Calculated properties

Ta4NbC4 [I4/m, #87]
functional: PBEsol
formation energy per atom: -0.7 eV atom⁻¹

delta-Cr, (111) facet, 4.2 Å film
functional: PBEsol
remark: doubtful
density of electronic states g(E) within roughly 0.2 eV on either side of the Fermi level: 1.544 states/eV per atom
degree of spin polarisation around EF: 12.28 %
highest spin moment of any atom: 2.255 Bohr magnetons

Mn4Ag3AuCu4Al4 [P-43m, #215]
functional: PBEsol
net magnetic moment μ: 0.9 Bohr magnetons per atom

Ag8Al [I4/mmm, #139], (100) facet, 17.1 Å film
functional: r2SCAN
remark: doubtful
density of electronic states g(E) within roughly 0.2 eV on either side of the Fermi level: 0.252 states/eV per atom

TaSiP [P4/nmm, #129], (100) facet, 5.1 Å film
functional: mBEEF
density of electronic states g(E) within roughly 0.2 eV on either side of the Fermi level: 0.798 states/eV per atom

HfGeO4 [I41/amd, #141]
functional: PBEsol
Debye characteristic temperature from elastic data: 513.0 K

Ta3Cr [P4/mmm, #123], neutral tantalum-on-chromium antisite defect, 32-atom cell, Cr-rich
functional: r²SCAN+rVV10
E_form: 0.1 eV

CrRu2Co [P4/mmm, #123], neutral ruthenium-on-chromium antisite defect, 32-atom cell
functional: PBEsol
density of electronic states g(E) within roughly 0.4 eV on either side of the Fermi level: 1.125 states/eV per atom
degree of spin polarisation around EF: 11.03 %
highest spin moment of any atom: 0.769 Bohr magnetons

TaCoNiAl [F-43m, #216]
functional: r2SCAN
length of lattice vector a: 5.912 Å
density: 10.46 g cm⁻³
average nearest-neighbor distance: 2.560 Å
minimum atomic pair distance r_min: 2.560 Å

clinopyroxene CaZnGe2O6 [C2/c, #15]
functional: PBEsol
cell volume per atom: 12 Å3/atom
experiment: volume 12.01 Å³/atom (298 K, diffraction)

Ti3Pt2NiGe3 [P3m1], neutral Ge vacancy (next to 4 Pt), 36-atom cell, from the pure elements
functional: MACE-MPA-0 (machine-learned potential)
E_form: 2.8 eV

SrPtGa3 [I4mm, #107], substitutional gold impurity at the platinum site, 1 in 5
functional: r²SCAN+SOC
remark: doubtful: it includes the strain energy of another functional's geometry
substitutional energy: 0.7 eV

FeNi5B6 [Amm2, #38], neutral boron vacancy defect (site 2 of 4), 36-atom cell
functional: r2SCAN
density of electronic states g(E) within roughly 0.4 eV on either side of the Fermi level: 0.330 states/eV per atom
degree of spin polarisation around EF: -7.95 %
total magnetization of the cell: 5.113 Bohr magnetons
highest spin moment of any atom: 1.681 Bohr magnetons

Ti3Sn [Pm-3m, #221], substitutional copper impurity at the titanium site, 1 in 24
functional: r²SCAN+rVV10
remark: doubtful: it includes the strain energy of another functional's geometry
substitutional energy: 0.5 eV

In4NAs3 [Amm2], P substituting for As (site 1 of 2), 1 in 12
functional: r2SCAN
density of electronic states g(E) within roughly 0.4 eV on either side of the Fermi level: 0.146 states/eV per atom

LaRuIn4 [Pmma, #51], (001) facet, 7.4 Å film
functional: PET-OMat-S (machine-learned potential)
surface energy per unit area: 0.8 J/m^2